{"formula": "hexagonal SrAgAuAl₃", "sg": "P6₃/mmc", "xc": "PBEsol+D3(BJ)", "density of electronic states g(E) within roughly 0.4 eV on either side of the Fermi level [states/eV per atom]": 0.312}
{"formula": "trigonal Ba₃ZrSnPbO₉", "sg": "P3m1", "xc": "DFT-PBEsol", "arithmetic mean of the Voigt and Reuss shear moduli [GPa]": 84.68, "modulus of elasticity (Hill average) [GPa]": 212.5, "maximum zone-centre vibrational frequency of the computational cell [cm^-1]": 758.4, "VRH Poisson's ratio": 0.255, "longitudinal sound velocity vl (polycrystalline) [km s⁻¹]": 5.929, "polycrystalline shear wave velocity [km s⁻¹]": 3.400}
{"formula": "orthorhombic ordered CsBr₀.₇₅I₀.₂₅", "sg": "Cmmm", "xc": "DFT-PBEsol", "volume [A^3/atom]": 48.8}
{"formula": "trigonal TaV₃C₂N₂", "sg": "P3m1", "xc": "rev-vdW-DF2", "density of electronic states g(E) within roughly 0.2 eV on either side of the Fermi level [states/eV per atom]": 0.748}
{"formula": "tetragonal TaZrN", "sg": "P4/nmm", "xc": "DFT-PBEsol", "density of electronic states g(E) within roughly 0.2 eV on either side of the Fermi level [states/eV per atom]": 0.676, "arithmetic mean of the Voigt and Reuss shear moduli [GPa]": 72.60, "modulus of elasticity (Hill average) [GPa]": 195.0, "single-crystal elastic constant C11 [GPa]": 351.3, "single-crystal elastic constant C12 [GPa]": 186.2, "single-crystal elastic constant C13 [GPa]": 136.8}
{"formula": "Zr2AlN", "sg": "R-3m", "xc": "BLYP", "formation energy [eV/atom]": -1.04}
{"formula": "tetragonal ZrGaAl₂", "sg": "I4/mmm", "case": "at 15 gigapascals", "xc": "vdW-DF3-opt1", "volume [A^3/atom]": 15.5}
{"formula": "hexagonal HfZrMoN₃", "sg": "P6₃mc", "xc": "DFT-HSE06", "remark": "doubtful: it includes the strain energy of another functional's geometry", "formation energy [eV/atom]": -1.12}
{"formula": "Na2HfF6", "sg": "P-62m", "xc": "PET-MAD-S 1.6 (machine-learned potential)", "softest optical mode frequency at q = 0 (negative if unstable) [cm^-1]": 55.53}
{"formula": "cuprite dicopper oxide", "xc": "MACE-MPA-0+D3(BJ) (machine-learned potential)", "volume [A^3/atom]": 12.8, "experimental value": "volume = 12.97 Å³/atom (diffraction)"}
{"formula": "Al3PAs2", "sg": "Imm2", "xc": "GFN1-xTB (tight binding)", "bulk modulus B0 [GPa]": 68}
{"formula": "orthorhombic Nb₅Pd", "sg": "Cmmm", "xc": "PET-OMat-S (machine-learned potential)", "remark": "without LO-TO splitting", "highest optical phonon frequency at Γ [cm^-1]": 224}
{"formula": "A15 Nb₃Pt", "xc": "DFT (LDA)", "bulk modulus B0 [GPa]": 237}
{"formula": "orthorhombic LiGaSeS", "sg": "I2₁2₁2₁", "xc": "SevenNet-0 (machine-learned potential)", "bulk modulus B0 [GPa]": 35}
{"formula": "orthorhombic silicon(IV) oxide", "sg": "Ibam", "case": "biaxial ε∥ = -2.4%, (010) plane", "xc": "rigid-ion Morse (force field)", "energy relative to the unstrained structure [meV/atom]": 6.657, "⟨σ∥⟩ (tension positive) [GPa]": -3.772}
{"formula": "hexagonal pentafluorophosphorane", "sg": "P6₃/mmc", "case": "at 0.5 gigapascals", "xc": "HSE06+D3", "softest optical mode frequency at q = 0 (negative if unstable) [cm^-1]": 40.62}
{"formula": "rhombohedral AuGeAs", "sg": "R3m", "xc": "PBEsol+D3", "volume [A^3/atom]": 23.1}
{"formula": "rhombohedral ordered Hf₀.₅Zr₀.₅N", "sg": "R-3m", "xc": "rSCAN", "formation energy [eV/atom]": -2.02}
{"formula": "tetragonal Ga₄CO₄", "sg": "I-4", "case": "uniaxially strained by +1% along [110]", "xc": "DFT-PBEsol", "computed electronic band gap [eV]": 2.05}
{"formula": "bcc molybdenum", "case": "uniaxially strained by +1% along [110]", "xc": "DFT-PBEsol", "density of electronic states g(E) within roughly 0.2 eV on either side of the Fermi level [states/eV per atom]": 0.620, "⟨vF⟩ [10⁵ m/s]": 8.019, "ħω_p (directional average) [eV]": 8.767, "bulk resistivity × MFP, directional mean [10⁻¹⁶ Ω m²]": 5.954, "energy relative to the unstrained structure [meV/atom]": 1.665, "uniaxial stress (+ tensile, − compressive) [GPa]": 3.265, "experimental value": "Mo (Im-3m): product of resistivity and mean free path = 6.2 10⁻¹⁶ Ω m² (film, 295 K, by Fuchs' model, Fuchs-Sondheimer fit of resistivity against thickness); unstrained Mo (Im-3m): plasma energy = 7.5 eV"}
{"formula": "trigonal SrLuZn₂Si₂", "sg": "P-3m1", "case": "fixed SrLaZn₂Si₂ cell", "xc": "DFT-r2SCAN", "phonon contribution to the basal-plane electrical resistivity at 300 K [μΩ-cm]": 47.59, "e-ph resistivity at 300 K (I ∥ c) [μΩ-cm]": 430.9, "λe-ph": 0.474, "average distance an electron travels between collisions at 300 K [nm]": 3.819}
{"formula": "HfSSe", "sg": "P21/m", "xc": "evGW0@r2SCAN", "computed minimum direct band gap [eV]": 1.939}
{"formula": "tetragonal ordered InP₀.₂₅As₀.₅Sb₀.₂₅", "sg": "P-4m2", "xc": "DFT-HSE06", "formation energy [eV/atom]": -0.29}
{"formula": "tetragonal RuRh₃Al₄", "sg": "P4/mmm", "xc": "DFT-PBEsol", "remark": "without LO-TO splitting", "highest optical phonon frequency at Γ [cm^-1]": 414}